DFT results

1. NiBr₂ in P3̄m1, started as C2/m: rev-vdW-DF2 mass per unit volume 5.233 g/cc, average nearest-neighbor distance ⟨dNN⟩ 2.533 angstrom, unit-cell edge length a 3.648 angstrom, lattice constant c 6.015 angstrom, d_min(Ni–any atom) 2.533 angstrom [lab value: NiBr2 (hexagonal): density = 5.098 g/cm³]
2. ordered Zr₀.₅Ti₀.₅S₂ in P3̄m1, +2.4% biaxial strain in the (0001) plane: PBE+D3(BJ) mean atomic volume 20.7 Å3/atom
3. ordered PbS₀.₂₅Se₀.₇₅ in P6̄m2: SCAN mean atomic volume 34.7 Å3/atom
4. CrAs in P6₃/mmc: DFT (LDA) N(E) within ~0.2 eV of EF 0.596 states/eV per atom, average vF 4.372 10⁵ m/s, electron spin polarization in an energy window around EF 33.80 %, maximum site-projected spin moment 2.780 μB [lab value: CrAs (MnP type, Pnma): ordered moment = 1.67 μB (for Cr, double-helix order)]
5. Al₃Zr₃C₅ in P6₃/mmc: DFT-PBEsol mean atomic volume 12.0 Å3/atom
6. ordered Hf₀.₅Zr₀.₅O₂ in P4̄m2, +0.75% biaxial strain in the (001) plane: DFT (LDA) lattice strain perpendicular to the (001) planes -0.311 %
7. AlCuSiSe₄ in I4̄, +3% biaxial strain in the (001) plane, other dimensions held: B3LYP calculated electronic band gap 2.89 eV
8. cubic perovskite ZrBaO₃, -2% uniaxial strain along [111]: LAK calculated direct gap Eg,dir 3.964 eV [lab value: unstrained ZrBaO3 (cubic perovskite, Pm-3m): smallest direct gap = 4.86 eV (UV-visible transmittance)]
9. ordered In₀.₇₅Ga₀.₂₅N in Pm: SCAN (remark: doubtful: it includes the strain energy of another functional's geometry) relative energy vs. the Cm ordering with 42% heteroatomic pairs -7.436 meV per atom
10. Sn₂WTaS₈ in Pmm2: r2SCAN+rVV10 formation energy per atom -0.55 eV per atom
11. M-TaYO₄: SCAN (remark: doubtful: it includes the strain energy of another functional's geometry) formation energy per atom -3.61 eV per atom [lab value: formation enthalpy = -2067 kJ/mol (powder, 298 K, oxide melt solution calorimetry)]
12. FePtNi2 in P4mm: EAM (force field) B0 174 GPa
13. VWNb₂O₈ in C2/m, +1.6% biaxial strain in the (100) plane: DFT-HSE06 (remark: not the ground state) maximum site-projected spin moment 1.633 μB
14. SnSi₅ in I4̄m2, on the lattice of GeSi5: GFN1-xTB (tight binding) (remark: without LO-TO splitting) ω_max(Γ) 498 cm-1
15. GdFeO3-type NiBiO₃, +2% biaxial strain in the (001) plane: DFT (LDA) calculated electronic band gap 0.00 eV [lab value: unstrained NiBiO3 (triclinic distorted perovskite, P-1): band gap = 1.1 eV (powder, soft X-ray emission and absorption)]
16. InGaN2 in P3m1, at 6 GPa: DFT-PBEsol min. optical phonon freq. at Γ (imag. as negative) 101.2 cm-1